Computed values

Task: estimate the DFT (PBEsol) result for a monoclinic ordered Zr0.25Ti0.75N(010) slab in C2/m, monoclinic (6.1 Å film).
Answer: mean distance to the nearest neighbour 2.007 Å, distance between the film's outermost nuclei 4.570 Å and shortest distance between two atoms 1.924 Å

Q: What does DFT (PBEsol) give for a neutral O vacancy in La2O2Se in C2/m (under +1% of biaxial strain in the (10-10) plane, 30-atom cell)?
A: The mean outward shift of the defect site's first shell of neighbours is 0.114 Å and the largest shift of a host atom is 0.125 Å.

Task: estimate the DFT (PBEsol) result for the (11-20) surface of FeNiTe2 in P-3m1 (5.8 Å film) (remark: doubtful).
Answer: surface energy 0.84 J/m²

Task: estimate the DFT (PBEsol) result for 2H-germanium carbide.
Answer: static permittivity 11.0

Q: What does DFT-LDA give for a two-dimensional crystal of 3R-molybdenum(IV) selenide in R3m, rhombohedral (3 layers)?
A: The mean electron mass is 0.65 electron masses.

Task: estimate the DFT (PBEsol) result for a perovskite barium zirconium trisulfide(100) slab in Pnma, orthorhombic (7.1 Å film).
Answer: mean distance to the nearest neighbour 2.554 Å, distance between the film's outermost nuclei 6.245 Å and shortest distance between two atoms 2.336 Å

Task: estimate the DFT (PBE) result for a monoclinic NbW2Si6(100) slab in C2/m, monoclinic (12.0 Å film).
Answer: density of states within about 0.2 eV of the Fermi level 0.521 states/eV per atom

Q: What does DFT (PBEsol) give for a (311) slab of gold (Au) (3.7 Å film)?
A: The surface energy is 1.23 J/m².
In the lab, Au (Fm-3m) shows a mean surface energy of 1.35 J/m².

Task: estimate the DFT (PBE) result for Co2IrPtNi4Si8 in Pm.
Answer: density 7.792 g/cm³, mean distance to the nearest neighbour 2.316 Å, lattice constant a 5.241 Å, lattice constant b 3.340 Å, lattice constant c 11.74 Å and β of the conventional cell 90.03 °

Task: estimate the PET-MAD-S 1.6 (machine-learned potential) result for W2Mo3 in C2/m.
Answer: volume 15.9 Å³ per atom

Q: What does MACE-MPA-0 (machine-learned potential) give for tetragonal TiNiCu in I4mm, tetragonal?
A: The volume is 13.1 Å³ per atom.

Task: estimate the DFT (PBEsol) result for carbon replacing nitrogen (site 3 of 6) in trigonal InGa4YN6 in P3m1, trigonal (1 in 18).
Answer: substitution energy 3.26 eV

Q: What does DFT (PBEsol) give for an orthorhombic ThFe2CSi(100) slab in Cmcm, orthorhombic (7.7 Å film)?
A: The density of states within about 0.2 eV of the Fermi level is 0.848 states/eV per atom, the spin polarisation near the Fermi level is -26.87 % and the largest spin moment on one atom is 1.039 μB.

Q: What does DFT (PBEsol) give for a neutral Ta vacancy (site 1 of 2) in Ta2NbWC4 in P3m1 (32-atom cell)?
A: The mean outward shift of the defect site's first shell of neighbours is 0.031 Å and the largest shift of a host atom is 0.166 Å.

Task: estimate the DFT (PBE) result for orthorhombic ordered TaAs0.5P0.5 in Imm2, orthorhombic.
Answer: volume 16.7 Å³ per atom

Q: What does DFT-LDA give for a two-dimensional crystal of trigonal platinum disulphide (PtS2) in P-3m1, trigonal (5 layers)?
A: The electron affinity is 5.22 eV.

Task: estimate the optB88-vdW result for a two-dimensional crystal of rhombohedral ScSbSTe2 in R3m, rhombohedral (2 layers) (remark: doubtful).
Answer: ionization potential 3.42 eV

Q: What does DFT (PBEsol) give for zirconium replacing titanium (6-fold site) in trigonal Ti2NbCAs2 in P3m1, trigonal (1 in 8)?
A: The density of states within about 0.4 eV of the Fermi level is 0.593 states/eV per atom.

Q: What does DFT (PBEsol) give for orthorhombic HfVO4 in Cmmm, orthorhombic?
A: The volume is 11.0 Å³ per atom.

Task: estimate the HSE06@PBE result for a (10-10) slab of zinc monoxide (ZnO) (5.6 Å film).
Answer: electron affinity 4.37 eV
In experiments on it, the electron affinity is 4.6 eV ((10-10) face).

Q: What does SCAN give for orthorhombic ordered InAs0.25Sb0.75 in Amm2, orthorhombic?
A: The calculated gap between filled and empty levels is 0.000 eV.

Q: What does DFT (PBEsol) give for a (101) slab of tetragonal ditantalum silicide (Ta2Si) in I4/mcm, tetragonal (9.7 Å film)?
A: The density of states within about 0.2 eV of the Fermi level is 0.833 states/eV per atom.

Q: What does DFT (PBE) give for orthorhombic ordered PtSi0.5Ge0.5 in Pmc2_1, orthorhombic?
A: The density of states within about 0.4 eV of the Fermi level is 0.266 states/eV per atom and the energy of mixing from PtSi and PtGe in the Pnma structure is 14.05 meV/atom.

Q: What does DFT (PBEsol) give for zirconium replacing aluminum in rhombohedral GaAlO3 in R32, rhombohedral (1 in 8)?
A: The substitution energy is 2.01 eV.